[HSE] chalcopyrite As₂SnZn (No. 122): mean atomic volume = 25.5 Å^3/atom [expt.: volume 25.04 Å³/atom (diffraction)]
[r2SCANh] Ba₉O₃₀SrTi₁₀ (No. 75): mean atomic volume = 12.8 Å^3/atom
[GGA-PBEsol] CSTi₂ (No. 194): mean atomic volume = 12.1 Å^3/atom [expt.: volume 12.49 Å³/atom (diffraction)]
[RPBE] In₂Na₂S₆Si (No. 9): mean atomic volume = 27.7 Å^3/atom [expt.: volume 24.43 Å³/atom (293 K, diffraction)]
[r2SCAN+D4] erbium aluminum garnet (Al₅Er₃O₁₂): mean atomic volume = 10.6 Å^3/atom [expt.: volume 10.75 Å³/atom (295 K, diffraction)]
[PBE+D3] alpha-Fe₂O₄Si (remark: D3 may have made this false): mean atomic volume = 10.9 Å^3/atom [expt.: volume 10.98 Å³/atom (diffraction)]
[optB88-vdW] hcp Tb (P63/mmc): mean atomic volume = 31.2 Å^3/atom [expt.: volume 31.97 Å³/atom (diffraction)]
[r2SCAN+D3] smithsonite (CO₃Zn) (No. 167): mean atomic volume = 9.3 Å^3/atom [expt.: volume 9.39 Å³/atom (diffraction)]